Calculated properties

InSe (R3m) by LDA => theoretical band gap 0.20 eV [expt.: band gap = 1.26 eV (γ, single crystal, 300 K, direct)]
delafossite AlCuO2 (R-3m) by PBEsol => cell volume per atom 9.9 A^3/atom [expt.: volume = 10.04 Å³/atom (diffraction)]
ordered Sn0.5Ge0.5S0.5Se0.5 (Pm), Ga at the Ge position (Ga(Ge)) (next to 3 S), 1 out of 8 by PBEsol (remark: doubtful: it includes the strain energy of another functional's geometry) => ΔE_sub 0.26 eV
FeHgPt2 (P4/mmm) by r2SCAN => average DOS within approximately ±0.4 eV of the Fermi level 0.506 states/eV per atom, spin polarization around the Fermi energy -52.65 %, largest local magnetic moment (spin contribution) 3.476 μB